- CuAl5O9 (space group P-3): HSE06 atomic volume 8.6 Å³ per atom
- ZrNb3C4 (space group R-3m), (01-18) surface: r2SCAN r2SCAN E_ads(H2, molecular) -0.16 eV
- Lu5Y6AgO18 (space group Cm), start: r²SCAN: GW (G0W0 from r2SCAN) theoretical bandgap 2.66 eV
- zirconium ditelluride (space group P-3m1): r2SCAN atomic volume 32.1 Å³ per atom
- ZnHfTa2O8(101) slab (space group P2): r2SCAN (remark: a learned potential puts a cut that couldn't be used 0.22 J/m² lower) electron affinity (semilocal DFT) 3.38 eV, VBM depth below vacuum (semi-local functional) 7.72 eV
- Y2Bi2Ni2ThO4 (space group I4/mmm): r2SCAN+rVV10 (remark: the magnetic order is undecided) largest local moment 0.62 μ_B, μ_0M 0.09 T, unsigned degree of spin polarisation at E_F 41 %, energy of the lowest non-ferromagnetic order relative to the ferromagnetic state 0.0 meV per magnetic atom
- VNi5(001) slab (space group P2/m): r2SCAN workfunction 4.79 eV
- GaAl2Sb3 (space group Cc): G0W0 from r2SCAN (with r2SCAN's spin-orbit coupling added) theoretical G0W0+SOC direct band gap 1.55 eV, lowest direct bandgap relative to the fundamental bandgap (one-shot GW with spin-orbit interaction) 0.00 eV
- K2BaHgTe2 (space group P-3m1): G0W0 with spin-orbit coupling theoretical bandgap 2.18 eV
- tetragonal LaVO4 (space group I41/amd): r2SCAN atomic volume 15.2 Å³ per atom [experiment: LaVO4 (P21/c): volume 13.91 Å³/atom (diffraction)]
- LiAg3Ge2O6 (space group P63/mcm): r2SCAN elastic shear modulus 48 GPa, Young's modulus (Y) 130 GPa
- Hf5CuAu3 (space group I4mm): r2SCAN (remark: the magnetic order is undecided) total magnetic moment per atom 0.00 Bohr magnetons per atom
- NaBi3O3SICl (space group P21/m): r2SCAN+rVV10 density 7.12 g/cc, signed distance to the hull of all other phases (positive above) 21 meV/atom, atomisation energy per atom 3.61 eV atom⁻¹
- CeB2(10-10) slab (space group P6/mmm): r2SCAN surface energy σ 1.98 J/m2
- BiMnO5 (space group C2/c): HSE06 theoretical minimum direct band gap 1.63 eV, theoretical band-gap energy (incl. SOC) 1.49 eV
- LiYb2YSeS3 (space group Pnma): r2SCAN bulk elastic modulus 53 GPa